Calculations on A15 IrNb3 with BLYP yield a net magnetization of 0.0 μB per atom.
With revPBE, we obtain for MnNi (P4/mmm) a lattice parameter a of 2.589 angstrom and a c-axis lattice parameter of 3.593 angstrom. In experiments on MnNi (P4/mmm), a = 2.61, c = 3.49 Å (diffraction).
With PET-OMAD, harmonic, on a structure that the potential relaxed and DFT didn't, we obtain for rock-salt KF (remark: without LO-TO splitting) a highest Γ-point phonon frequency of 174 cm^-1. In experiments on KF (Fm-3m), the highest zone-centre phonon is 185.8 cm⁻¹.
With PBEsol, we obtain for W2BiEuO9 (Pnma) an atomic volume of 14 A^3/atom. Measurements on it find a volume of 13.99 Å³/atom (293 K, diffraction).
With rev-vdW-DF2, we obtain for akimotoite (MgSiO3) (R-3) a formation energy from the elements of -2.9 eV/atom. Measurements on MgSiO3 (R-3) find a formation enthalpy of -1486.6 kJ/mol (ilmenite, 298.15 K).
Calculations on KSi2P3 (C2/c) with PBE0 yield a calculated band-gap energy of 2.4 eV.
With r2SCAN, corrected for spin-orbit coupling, we obtain for full-Heusler SnTiNi2 a formation energy from the elements of -0.4 eV/atom. Experiment gives it a formation enthalpy of -187 kJ/mol (298 K, direct reaction calorimetry).
Calculations on layered perovskite Nb2Sr2O7 (Cmc21) with revPBE yield a lattice parameter a of 3.979 angstrom, a b-axis lattice constant of 27.530 angstrom and a c-axis lattice parameter of 5.887 angstrom. Experiment gives it a = 3.933, b = 26.726, c = 5.683 Å (diffraction, on the paper's own axes).